PBEsol run on trigonal PbSn2SSe2 [P-3m1], -3.6% biaxial strain in the (11-20) plane, other dimensions held (remark: without LO-TO splitting) finished: top zone-centre optical mode = 222 cm^-1
revTPSS run on Sn4S2SeTe [Pm] finished: hole effective mass mh* harmonically averaged over directions = 0.657 mₑ
SevenNet-l3i5 (machine-learned potential) run on tetragonal BaTaPO2 [P4/mmm] finished: stiffness matrix element C44 = 46.18 GPa, ν (Hill average) = 0.270, aggregate compressional wave velocity VP = 5.786 km s⁻¹, polycrystalline transverse sound velocity = 3.250 km s⁻¹, θD^el = 417.4 K
PET-MAD-S 1.6 (machine-learned potential) run on NaY2CuS4 [Cmcm] finished: G_VRH = 33.46 GPa, Hill-averaged Young's modulus = 83.55 GPa
PBE run on rhombohedral CoPd [R-3m] finished: magnetization M = 1.07 Bohr magnetons per atom; vs experiment: CoPd (alloy, Fm-3m): saturation moment per atom = 1.165 μB (magnetic induction)
LDA run on orthorhombic SrTiO2Se [Pmm2], at 2.5 GPa finished: cell length a = 3.808 Å, cell parameter along the b axis = 4.772 Å, c = 4.425 Å, D_calc = 5.089 g/cm³, ⟨dNN⟩ = 2.146 Å, smallest first-neighbour distance of oxygen = 1.725 Å
LDA run on orthorhombic Ru2AsS [Pmm2], at 15 GPa finished: mean atomic volume = 13.6 Å3/atom
LDA run on trigonal ordered InTe0.25Se0.5S0.25 [P3m1] (remark: doubtful: it includes the strain energy of another functional's geometry) finished: formation enthalpy = -0.46 eV/atom